K3Ni2F7 (space group I4/mmm), neutral F vacancy (site 2 of 3), 24-atom cell by r2SCAN+rVV10 (remark: not the ground state; doubtful) -> calculated largest gap near EF 0.460 eV
Ba2Lu2O5 (space group Ima2), neutral Vac(O) (site 3 of 3), supercell of 36 atoms by r2SCAN -> calculated largest gap near EF 1.743 eV, calculated HOMO-LUMO energy gap ΔEHL 0.950 eV
K2AuSb (space group Cmcm), neutral Vac(Sb), supercell of 32 atoms by PBEsol (remark: doubtful: the moment doesn't fit the electron count, so bands are partly filled on this k-mesh) -> calculated largest gap near EF 0.807 eV, calculated HOMO-LUMO energy gap ΔEHL 0.000 eV
sodium hexafluorogallate (Na3GaF6) (space group R-3), neutral F(i), supercell of 30 atoms by DD-RSH-CAM (remark: doubtful) -> calculated largest gap near EF 9.899 eV
AgNCO (space group Cmcm), neutral N(C), supercell of 32 atoms by LDA -> calculated largest gap near EF 1.845 eV, calculated HOMO-LUMO energy gap ΔEHL 0.000 eV [measured: undoped AgNCO (Cmcm): optical gap 4.0 eV (optical)]
MgSnN2 (space group Pna21) by r2SCAN -> calculated largest gap near EF 1.580 eV, calculated HOMO-LUMO energy gap ΔEHL 1.580 eV [measured: MgSnN2 (alloy, Fm-3m): band gap 2.3 eV]
ordered Hf0.25Zr0.5Ti0.25S2 (space group P1), Br(S) (site 8 of 8), 1/16 substitution by r2SCAN+D3(BJ) (remark: doubtful) -> calculated largest gap near EF 0.674 eV
BaSi7P10 (space group P1) by HSE06 -> calculated largest gap near EF 1.407 eV, calculated HOMO-LUMO energy gap ΔEHL 1.407 eV
B3Si (space group Imma), Tl substituting for Si (site 1 of 2), 1 in 16 by HSE06 (remark: doubtful: the cell isn't fully relaxed) -> calculated largest gap near EF 0.701 eV, calculated HOMO-LUMO energy gap ΔEHL 0.701 eV, net spin magnetisation per cell 1 μB, maximum local spin moment 0.129 μB [measured: undoped B3Si (Imma): band gap 2.0 eV (diffuse reflectance)]
barium metatitanate (BaTiO3) (space group C2221), Li(Ti) (site 1 of 2), 1/6 substitution by HSE06 -> calculated largest gap near EF 2.528 eV, calculated HOMO-LUMO energy gap ΔEHL 0.000 eV, net spin magnetisation per cell 3 μB, maximum local spin moment 0.424 μB [measured: undoped BaTiO3 (perovskite): band gap 3.4 eV (thermal gap (electron-hole ionisation enthalpy), extrapolated to 0 K)]
ordered In0.75Ga0.25Se0.25S0.75 (space group Pm), Si(In) (next to 1 In and 3 S), 1/12 substitution by optB88-vdW -> calculated largest gap near EF 1.035 eV, calculated HOMO-LUMO energy gap ΔEHL 0.000 eV
wolframite-type magnesium molybdate, Hf(Mo), 1/4 substitution by HSE06 -> calculated largest gap near EF 1.933 eV, calculated HOMO-LUMO energy gap ΔEHL 1.691 eV, net spin magnetisation per cell 2 μB, maximum local spin moment 0.696 μB [measured: undoped MgMoO4 (C2/m): band gap 4.97 eV (single crystal, optical absorption edge)]
ordered Sn0.6Ge0.4SSe (space group P1), Te(S) (site 2 of 5), 1/10 substitution by r2SCAN+D3(BJ) -> calculated largest gap near EF 0.324 eV, calculated HOMO-LUMO energy gap ΔEHL 0.324 eV
LiTl2GaF6 (space group P-3m1), neutral Vac(Tl), supercell of 30 atoms by AM05 -> calculated largest gap near EF 3.844 eV, calculated HOMO-LUMO energy gap ΔEHL 0.372 eV
YAgS2 (space group P212121) by PBEsol -> calculated largest gap near EF 1.318 eV, calculated HOMO-LUMO energy gap ΔEHL 1.318 eV
double perovskite La2FeCoO6 (space group R-3), Pb(Co), 1/4 substitution by PBEsol0 -> calculated largest gap near EF 1.673 eV, calculated HOMO-LUMO energy gap ΔEHL 0.000 eV, net spin magnetisation per cell 19 μB, maximum local spin moment 4.101 μB
Al7P4As3 (space group R3), S substituting for P (site 2 of 2), 1 in 12 by HLE16 -> calculated largest gap near EF 2.652 eV, calculated HOMO-LUMO energy gap ΔEHL 0.000 eV
CuGaSiSe4 (space group I-4), neutral Si vacancy, 35-atom cell by GAM -> calculated largest gap near EF 1.118 eV, calculated HOMO-LUMO energy gap ΔEHL 1.118 eV
rhombohedral perovskite lanthanum aluminium oxide, Ni(Al), 7.14% Ni-doped by LDA (remark: doubtful) -> calculated largest gap near EF 1.677 eV [measured: undoped LaAlO3 (R-3c): band gap 5.6 eV (single crystal, optical measurement)]
ordered ZnS0.25Te0.75 (space group P3m1), Ga(Zn) (site 4 of 4), 1/16 substitution by OFR2 (remark: doubtful) -> calculated largest gap near EF 0.541 eV
ordered Hg0.25Zn0.75Te (space group P1) by PBEsol0 -> calculated largest gap near EF 2.068 eV, calculated HOMO-LUMO energy gap ΔEHL 2.068 eV
CdSb2O6 (space group P-31m) by r2SCAN -> calculated largest gap near EF 2.217 eV, calculated HOMO-LUMO energy gap ΔEHL 2.217 eV [measured: band gap 3.48 eV (powder, diffuse reflectance)]
Cs2PSe5 (space group P-1) by HSE06 -> calculated largest gap near EF 2.559 eV, calculated HOMO-LUMO energy gap ΔEHL 2.559 eV
WMoS2Se2 (space group P3m1), Sb substituting for Se (next to 3 Mo), 1 in 8 by HSE06+D3(BJ) -> calculated largest gap near EF 1.133 eV, calculated HOMO-LUMO energy gap ΔEHL 0.000 eV [measured: WMoS2Se2 (alloy, P63/mmc): optical gap 1.74 eV (nanostructure, UV-Vis absorbance)]
In2Al5P4Sb3 (space group Cm) by HSE06 -> calculated largest gap near EF 1.121 eV, calculated HOMO-LUMO energy gap ΔEHL 1.121 eV
Zn4O3S (space group I-42m) by RS-DDH -> calculated largest gap near EF 2.332 eV, calculated HOMO-LUMO energy gap ΔEHL 2.332 eV
wurtz-stannite Cu2HgSiS4 by EV93 -> calculated largest gap near EF 0.796 eV, calculated HOMO-LUMO energy gap ΔEHL 0.796 eV
Mg2IrInO6 (space group R3), Ni(Ir), 1/4 substitution by HSE06 (remark: not the ground state; doubtful) -> calculated largest gap near EF 0.474 eV
RbSe (space group P31m), Cs substituting for Rb (site 1 of 2), 1 in 18 by evGW0@r2SCAN -> calculated largest gap near EF 3.150 eV, calculated HOMO-LUMO energy gap ΔEHL 3.150 eV
ordered Ba0.5Sr0.5AgP (space group P-3m1), Te(P), 1/8 substitution by EV93 -> calculated largest gap near EF 0.408 eV, calculated HOMO-LUMO energy gap ΔEHL 0.000 eV
Sr3Sn2O7 (space group Cmcm), In substituting for Sr (5-fold site), 1 in 6 by SOGGA -> calculated largest gap near EF 1.356 eV, calculated HOMO-LUMO energy gap ΔEHL 0.000 eV
CsRb2BiF6 (space group R3) by MS0 -> calculated largest gap near EF 5.174 eV, calculated HOMO-LUMO energy gap ΔEHL 5.174 eV